Simulation summary

crystal & space group & case & experiment & method & formation energy [eV/atom] \\
\hline
Mo3OsPt2 & P4/mmm & - & - & DFT-r2SCAN & -0.21 \\
C4CaNb3 & R-3m & - & - & DFT-r2SCAN & -0.41 \\
BeGa4Ir6Zn & P4mm & - & - & DFT-PBEsol & -0.42 \\
Li2Ni6O7 & Fm-3m & - & - & DFT-r2SCAN & -1.24 \\
Mg5Zn2O7 & R-3m & - & - & DFT-HSE06 & -2.40 \\
BaAuC6 & Pmm2 & - & - & r2SCAN+rVV10 & -0.18 \\
Lu2Ni17 & P63/mmc & - & - & DFT-r2SCAN & -0.18 \\
Cu4FeNi15 & P21/m & - & - & DFT-r2SCAN & 0.02 \\
Mn3Rh4Pd2In2Sn & Pmmn & - & - & DFT-r2SCAN & -0.54 \\
Cd2F9H6N3Zn4 & Pmn21 & - & - & HSEsol & -1.53 \\
K15CuSi16O16N16 & P1 & - & - & DFT-r2SCAN & -1.82 \\
FeB-type LaSi & - & - & formation enthalpy -130 kJ/mol (298 K) & DFT-r2SCAN & -0.80 \\
LiFeO2 & Pna21 & - & LiFeO2 (alloy, Fm-3m): formation enthalpy -750.7 kJ/mol (solution calorimetry) & DFT-HSE06 & -1.95 \\
RhSn16Sr32 & Im-3m & - & - & DFT-r2SCAN & -0.69 \\
P & P21/m & - & P (red): formation enthalpy -17.6 kJ/mol (298.15 K) & DFT-HSE06 & -0.02 \\
Ru8ZnGa23 & C2/m & - & - & DFT-r2SCAN & -0.37 \\
HfBi & P4/nmm & - & - & optB86b-vdW & -0.19 \\
Ge5Hf2Zr3 & Pnma & - & - & DFT-r2SCAN & -0.80 \\
CuNb6Te & Pm-3 & - & - & DFT-r2SCAN & -0.05 \\
Fe2OsRh & Fm-3m & - & - & DFT-r2SCAN & -0.02 \\
GeW4 & P4/nmm & - & - & DFT-r2SCAN & 0.05 \\
Al24HOsRe23Si24 & P1 & non-spin-polarized & - & DFT-r2SCAN & -0.49 \\
B3GaMo2W & Cmcm & - & - & DFT-r2SCAN & -0.39 \\
Sr8B7O2N11S4 & C2 & - & - & r2SCAN+rVV10 & -1.68 \\